Calculated properties

When TiB2 (P6/mmm) is measured, the formation enthalpy is -72.7 kcal/mol (298 K, equilibrium N2 pressure). Calculations on hexagonal TiB2 with revPBE yield a formation energy per atom of -1.04 eV per atom.
With DFT (PBE), we obtain for HoPt2 [Fd-3m, No. 227] a formation energy per atom of -1.10 eV per atom.
Calculations on orthorhombic BeSiN2 [Pna21, No. 33] with optB86b-vdW yield a formation energy per atom of -1.37 eV per atom.
With DFT (PBE), we obtain for cristobalite-type BPO4 a formation energy per atom of -2.28 eV per atom.
Measurements on MoF5 (C2/m) find a formation enthalpy of -1387.4 kJ/mol (monoclinic, 298 K). Calculations on MoF5 [C2/m, No. 12] with RPBE (remark: it relaxed far from the starting structure) yield a formation energy per atom of -2.44 eV per atom.
With DFT (PBEsol), we obtain for cubic perovskite TlMnCl3 [Pm-3m] a formation energy per atom of -1.04 eV per atom.
In experiments on KAl3(SO4)2(OH)6 (R-3m), the formation enthalpy is -5169.8 kJ/mol (alunite, 298 K, synthetic, almost stoichiometric). With rVV10, we obtain for KAl3(SO4)2(OH)6 [R-3m] a formation energy per atom of -1.93 eV per atom.
With HSE06+D3, we obtain for ZrIrSn [P-62c, No. 190] a formation energy per atom of -1.02 eV per atom.
Calculations on K2ReH9 [P-62m, No. 189] with BLYP yield a formation energy per atom of -0.27 eV per atom.
With BEEF-vdW, we obtain for EuIrGe3 [I4mm, No. 107] a formation energy per atom of -0.54 eV per atom.
When Li2SiO3 (Cmc21) is measured, the formation enthalpy is -1649.5 kJ/mol (orthorhombic, 298.15 K). Calculations on Li2SiO3 [Cmc21, No. 36] with revPBE yield a formation energy per atom of -2.41 eV per atom.
Calculations on spinel CdCr2O4 [Fd-3m] with RPBE yield a formation energy per atom of -1.61 eV per atom.
With r²SCAN+D4, we obtain for chalcopyrite MgSiP2 [I-42d] a formation energy per atom of -0.53 eV per atom.
Calculations on TbScO3 [Pnma, No. 62] with DFT (PBE) yield a formation energy per atom of -3.53 eV per atom.
Calculations on Zr2SnC MAX phase with BEEF-vdW yield a formation energy per atom of -0.78 eV per atom.
With optB88-vdW, we obtain for SrCd2Sb2 [P-3m1] a formation energy per atom of -0.54 eV per atom.
Measurements on ScRh (Pm-3m) find a formation enthalpy of -0.979 eV/atom. With SCAN, we obtain for B2 ScRh a formation energy per atom of -1.16 eV per atom.
When PdSn2 (I41/acd) is measured, the formation enthalpy is -150 kJ/mol, or -0.518 eV per atom (at 300 K, by direct drop calorimetry). Calculations on PdSn2 [I41/acd, No. 142] with PET-OMat (a learned potential that was trained on PBE), at its own relaxed structure and not DFT's yield a formation energy per atom of -0.39 eV per atom.
Calculations on LiCa3OsO6 [R-3c] with r²SCAN+D3 yield a formation energy per atom of -2.57 eV per atom.
Measurements on NbMn2 (P63/mmc) find a formation enthalpy of -45.2 kJ/mol (at 298 K, by drop calorimetry). Calculations on NbMn2 [P63/mmc, No. 194] with PBE0 yield a formation energy per atom of 0.13 eV per atom.
Experimentally, ZrZn2 (Fd-3m) has a formation enthalpy of -148 kJ/mol, or -0.512 eV/atom (298 K). Calculations on C15 ZrZn2 [Fd-3m] with BEEF-vdW yield a formation energy per atom of -0.29 eV per atom.
Calculations on post-perovskite CaIrO3 with optB88-vdW yield a formation energy per atom of -1.98 eV per atom.
As measured, HfRh (Pm-3m) has a formation enthalpy of -191.6 kJ/mol, or -0.9929 eV/atom (experimental value quoted from Topor and Kleppa). Calculations on B2 HfRh with r²SCAN0 yield a formation energy per atom of -1.08 eV per atom.
As measured, NiCO3 (R-3c) has a formation enthalpy of -664 kJ/mol. Calculations on calcite-type NiCO3 with rev-vdW-DF2 yield a formation energy per atom of -1.21 eV per atom.
Experiment gives PdIn (Pm-3m) a formation enthalpy of -122.8 kJ/mol (powder, 320 K, liquid-tin solution calorimetry). With optB86b-vdW, we obtain for B2 PdIn a formation energy per atom of -0.50 eV per atom.
Measurements on Cr2O3 (R-3c) find a formation enthalpy of -1139.7 kJ/mol (298 K). Calculations on Cr2O3 [R-3c, No. 167] with DFT-LDA yield a formation energy per atom of -2.20 eV per atom.
In the lab, CrBr3 (R-3) shows a formation enthalpy of -432.6 kJ/mol, or -1.121 eV/atom (298.15 K). Calculations on rhombohedral CrBr3 with optB88-vdW yield a formation energy per atom of -0.84 eV per atom.
Experimentally, Cr3Si (Pm-3n) has a formation enthalpy of -140 kJ/mol (298 K). Calculations on Cr3Si [Pm-3n, No. 223] with r²SCAN+D4 yield a formation energy per atom of -0.19 eV per atom.
With rev-vdW-DF2, we obtain for Nb2CAs MAX phase [P63/mmc, No. 194] a formation energy per atom of -0.71 eV per atom.
Calculations on β-pyrochlore CsOs2O6 with PBE0 yield a formation energy per atom of -1.12 eV per atom.
With OFR2, we obtain for CuSCN [Pbca, No. 61] a formation energy per atom of 0.18 eV per atom.
Calculations on orthorhombic CuFe2S3 with HSEsol yield a formation energy per atom of -0.64 eV per atom.